DFT results

Formula	Space group	System	Functional	Result	measured
Al$_2$Pd	Fm$\bar{3}$m	+6.75% shear, axes [110] and [001]	DFT-PBEsol	lowest ω$_{opt}$(Γ) (< 0 if imaginary) 230.8 cm^-1	-
Mg$_6$O$_7$Zn	I4/mmm	-	DFT-PBEsol	lowest ω$_{opt}$(Γ) (< 0 if imaginary) 109.9 cm^-1; orientation-averaged phonon thermal conductivity at room temperature 20.83 W/(m K); lattice thermal conductivity κ$_⊥$ (normal to c) at room temperature 24.71 W/(m K); κ$_L$,c(300 K) 13.07 W/(m K); isotropic average of the lattice thermal conductivity tensor at room temperature in the absence of isotopic disorder 21.95 W/(m K)	-
Mg$_5$Pd$_3$Zn$_3$Zr	Imm2	-	PET-OMat-S (machine-learned potential)	lowest ω$_{opt}$(Γ) (< 0 if imaginary) 15.93 cm^-1	-
GeRu$_5$	P2/m	-1% [010] uniaxial strain	hybrid DFT (HSE06)	lowest ω$_{opt}$(Γ) (< 0 if imaginary) 41.21 cm^-1	-
Al$_5$N$_2$P$_3$	R3m	-	PET-OMat-S (machine-learned potential)	lowest ω$_{opt}$(Γ) (< 0 if imaginary) 72.30 cm^-1	-
AsCl$_6$K$_2$Tl	R3	(11$\bar{2}$0) in-plane biaxial strain of +0.8%	MACE-MPA-0 (machine-learned potential)	lowest ω$_{opt}$(Γ) (< 0 if imaginary) 31.12 cm^-1	-
Li$_5$PTe	P4/mmm	-	MACE-MPA-0 (machine-learned potential)	lowest ω$_{opt}$(Γ) (< 0 if imaginary) 67.21 cm^-1	-
Ca$_4$ClIN$_2$	P$\bar{6}$m2	-	DFT (r2SCAN)	lowest ω$_{opt}$(Γ) (< 0 if imaginary) 63.57 cm^-1	-
Hg$_4$MgSe$_4$Te	I$\bar{4}$m2	(001) plane strained biaxially by +3.6%, remaining dimensions unchanged	DFT-PBEsol	lowest ω$_{opt}$(Γ) (< 0 if imaginary) 21.32 cm^-1	-
Ag$_3$Au$_2$Sc$_2$Zn	P$\bar{4}$m2	-	DFT-PBEsol	lowest ω$_{opt}$(Γ) (< 0 if imaginary) 67.28 cm^-1	-
Co6Zn3Si2Ge	Cmmm	-	DFT (r2SCAN)	lowest ω$_{opt}$(Γ) (< 0 if imaginary) 130.8 cm^-1	-
lanthanum yttriate	P$\bar{3}$m1	-1% [0001] uniaxial strain	DFT-PBEsol	lowest ω$_{opt}$(Γ) (< 0 if imaginary) 74.58 cm^-1; orientation-averaged phonon thermal conductivity at room temperature 3.333 W/(m K); lattice thermal conductivity κ$_⊥$ (normal to c) at room temperature 3.287 W/(m K); κ$_L$,c(300 K) 3.423 W/(m K); isotropic average of the lattice thermal conductivity tensor at room temperature in the absence of isotopic disorder 3.333 W/(m K)	-
AlNbNiRu	I$\bar{4}$m2	pressure: 6 GPa	DFT-PBEsol	lowest ω$_{opt}$(Γ) (< 0 if imaginary) 166.2 cm^-1	-
AsNb$_2$P	Pmc2$_1$	-	DFT-PBEsol	lowest ω$_{opt}$(Γ) (< 0 if imaginary) 120.4 cm^-1	-
NiTa	P4/mmm	with the lattice vectors of TaPt	SevenNet-l3i5 (machine-learned potential)	lowest ω$_{opt}$(Γ) (< 0 if imaginary) 88.53 cm^-1	-
Mg$_3$Se$_4$Zn	Amm2	-	DFT-PBEsol	lowest ω$_{opt}$(Γ) (< 0 if imaginary) 49.03 cm^-1	-
C$_4$Nb$_2$SiTi	P3m1	+3% shear, axes [1$\bar{1}$00] and [0001]	PET-OMat-S (machine-learned potential)	lowest ω$_{opt}$(Γ) (< 0 if imaginary) 71.30 cm^-1	-
Ba3PdAs4	Immm	-	PET-OMAD-S (machine-learned potential)	lowest ω$_{opt}$(Γ) (< 0 if imaginary) 52.11 cm^-1	-
strontium monoaluminate	C2	(010) in-plane biaxial strain of -0.75%	DFT-PBEsol	lowest ω$_{opt}$(Γ) (< 0 if imaginary) 61.85 cm^-1; direction-averaged optical dielectric constant 2.968; directionally averaged long-wavelength refractive index 1.723	unstrained SrAl2O4 (P21): refractive index 1.649 (at 589 nm, least principal value)
Li$_3$Tl	Fm$\bar{3}$m	(111) in-plane biaxial strain of +1%	HISS	lowest ω$_{opt}$(Γ) (< 0 if imaginary) 177.6 cm^-1	-
SSc$_4$Se$_3$Te$_2$	C2	-	DFT (r2SCAN)	lowest ω$_{opt}$(Γ) (< 0 if imaginary) 31.25 cm^-1; direction-averaged optical dielectric constant 9.359; directionally averaged long-wavelength refractive index 3.059	-
Cl$_3$K$_2$Tl	Immm	(100) in-plane biaxial strain of +1.5%	hybrid DFT (HSE06)	lowest ω$_{opt}$(Γ) (< 0 if imaginary) 40.79 cm^-1	-
LuMoO4Br	P-1	-1.6% uniaxial strain along [001]	hybrid DFT (HSE06)	lowest ω$_{opt}$(Γ) (< 0 if imaginary) 46.94 cm^-1	-
Bi$_2$S$_3$Sb$_2$Se$_3$	R3m	-	HSE06+D3(BJ)	lowest ω$_{opt}$(Γ) (< 0 if imaginary) 20.37 cm^-1	-
Li3LaSb2	P-3m1	on the lattice of Li3LaBi2	LC-ωPBE	lowest ω$_{opt}$(Γ) (< 0 if imaginary) 88.55 cm^-1	-
Al$_2$As$_3$In$_2$N	P3m1	with the lattice vectors of In$_2$Al$_2$NP$_3$	DFT (r2SCAN)	lowest ω$_{opt}$(Γ) (< 0 if imaginary) 36.16 cm^-1	-
Br$_4$Cl$_2$CsLiSn	C2	(001) in-plane biaxial strain of -3%	PET-MAD-S 1.6 (machine-learned potential)	lowest ω$_{opt}$(Γ) (< 0 if imaginary) 30.16 cm^-1	-
Ba2AgP	R3m	-	PET-MAD-S 1.6+D3(BJ) (machine-learned potential)	lowest ω$_{opt}$(Γ) (< 0 if imaginary) 64.87 cm^-1; orientation-averaged phonon thermal conductivity at room temperature 1.112 W/(m K); lattice thermal conductivity κ$_⊥$ (normal to c) at room temperature 1.100 W/(m K); κ$_L$,c(300 K) 1.136 W/(m K); isotropic average of the lattice thermal conductivity tensor at room temperature in the absence of isotopic disorder 1.114 W/(m K)	-
LiFeF6	P312	-	DFT-PBEsol	lowest ω$_{opt}$(Γ) (< 0 if imaginary) 113.8 cm^-1	-
CaCuLaPd	F$\bar{4}$3m	-	DFT (LDA)	lowest ω$_{opt}$(Γ) (< 0 if imaginary) 63.27 cm^-1	-
AgAlTe$_4$Zn$_2$	I$\bar{4}$2m	pressure: 1.5 GPa	hybrid DFT (HSE06)	lowest ω$_{opt}$(Γ) (< 0 if imaginary) 42.10 cm^-1	-
M-type LuTaO4	C2/c	-1.5% uniaxial strain along [001], other dimensions held	DFT-PBEsol	lowest ω$_{opt}$(Γ) (< 0 if imaginary) 105.4 cm^-1; direction-averaged optical dielectric constant 4.841; directionally averaged long-wavelength refractive index 2.200	unstrained LuTaO4 (M'-type fergusonite, P2/a, P2/c): electronic permittivity 4.18 (ceramic, 300 K, infrared reflectivity fit)